First-principles data

[MACE-MPA-0 (machine-learned potential)] Y2PCl3 (space group P4/mmm), +0.75% biaxial strain in the (100) plane: total energy per atom referenced to zero strain = 1.367 meV atom⁻¹, average in-plane normal stress (+ tensile, − compressive) = 1.033 GPa
[r2SCAN] orthorhombic PtSi (space group Pnma) (remark: doubtful: it includes the strain energy of another functional's geometry): ΔEf = -0.66 eV/atom; vs observed: formation enthalpy -120 kJ/mol (298.15 K)
[MACE-MPA-0 (machine-learned potential)] ZrTaGe2Si2 (space group C2): G_Hill = 106.7 GPa, aggregate Young's modulus Y (VRH) = 264.8 GPa, isotropic Poisson ratio (VRH) = 0.241, longitudinal wave velocity of the polycrystalline aggregate = 6.217 km/s, shear sound speed (polycrystalline) = 3.630 km/s, elastic Debye temperature θD = 473.8 K
[LDA] Pt3Fe (space group P4/mmm), -0.8% uniaxial strain along [100]: cell length c = 3.818 angstrom, density = 19.00 g/cc, mean nearest-neighbour (NN) spacing = 2.697 angstrom, d_min(Fe–first shell) = 2.697 angstrom, d_max from Fe to its first coordination shell = 2.712 angstrom, mean transverse strain ε_trans = 0.289 %; vs observed: unstrained Pt3Fe (isoferroplatinum, Pm-3m): density 18.42 g/cm³ (calculated from X-ray cell)
[PBE] MgSnZn2O4 (space group P3m1): directionally averaged hole effective mass (harmonic mean) = 1.038 m_e
[r2SCAN] MgHgZn2S4 (space group P3m1), P3m1-ordered, unlike-pair fraction 40%: computed VBM–CBM gap = 1.38 eV
[rev-vdW-DF2] CrPI (space group P-6m2), on the lattice of MoPI: mean nearest-neighbour (NN) spacing = 2.508 angstrom, mean Cr-site bond distance (CN = 6) = 2.508 angstrom
[PBEsol] B2NP (space group P-4m2): lowest zone-centre optic mode frequency (negative when imaginary) = 399.8 cm-1
[WC] TaW (space group P2/m), uniaxial [100] strain of +1%: near-Fermi-level density of states (DOS, window half-width ≈ 0.2 eV) = 0.748 states/eV per atom
[PBE+D3(BJ)] Sb2STe2 (space group R3m): a = 4.144 angstrom, cell length c = 28.68 angstrom, density = 6.198 g/cc, mean nearest-neighbour (NN) spacing = 2.899 angstrom, d_min(Sb–first shell) = 2.731 angstrom, d_max from Sb to its first coordination shell = 3.186 angstrom
[PBE+U] V2Fe7Pb4O17 (space group P1): magnetic moment = 0.20 μB per atom
[PBEsol] GaTe, free-standing 2D crystal: mean nearest-neighbour (NN) spacing = 2.551 angstrom, vertical height h between the lowest and highest atoms = 4.989 angstrom, a = 4.052 angstrom, mean Te-site bond distance (CN = 3) = 2.665 angstrom
[PBE] Fe3Pd2 (space group P4/mmm): near-Fermi-level density of states (DOS, window half-width ≈ 0.2 eV) = 0.754 states/eV per atom, spin polarization ratio near the Fermi energy = -55.82 %, largest on-site spin moment = 2.989 μ_B
[HSE06] PbSbAsO6 (space group P312), +2.4% (0001) biaxial strain: computed VBM–CBM gap = 2.71 eV
[PBE] TiMoCo2 (space group Cmmm): computed VBM–CBM gap = 0.00 eV
[PBEsol] Cd4Se3S (space group P-43m): lowest zone-centre optic mode frequency (negative when imaginary) = 42.49 cm-1
[GW (G₀W₀@PBE)] GaBN2 (space group P3m1): computed VBM–CBM gap = 4.77 eV
[PBEsol] dhcp Al: near-Fermi-level density of states (DOS, window half-width ≈ 0.2 eV) = 0.404 states/eV per atom, Fermi-surface average of vF = 13.04 10⁵ m/s
[vdW-DF] ZrSi4C2Ge3 (space group R3m): near-Fermi-level density of states (DOS, window half-width ≈ 0.2 eV) = 0.411 states/eV per atom
[PBEsol] Bi2Se (space group I41/amd), uniaxial [001] strain of +0.5%: volume per atom = 31.3 Å^3/atom
[PBEsol] ZrAl3-type Pd3In, I4/mmm (form 1) before relaxation: G_Hill = 56.74 GPa, aggregate Young's modulus Y (VRH) = 153.5 GPa, elastic stiffness constant C11 = 228.2 GPa, elastic stiffness constant C12 = 130.3 GPa, elastic stiffness constant C13 = 158.4 GPa, elastic stiffness constant C33 = 208.9 GPa
[PBE] NbRu (space group P4/mmm), at 6 GPa: near-Fermi-level density of states (DOS, window half-width ≈ 0.2 eV) = 1.170 states/eV per atom, Fermi-surface average of vF = 4.615 10⁵ m/s
[r2SCAN] In2AuBi (space group F-43m): volume per atom = 25.4 Å^3/atom
[PBE] CuCo7 (space group Cmm2): near-Fermi-level density of states (DOS, window half-width ≈ 0.2 eV) = 0.956 states/eV per atom, spin polarization ratio near the Fermi energy = -68.88 %, largest on-site spin moment = 1.757 μ_B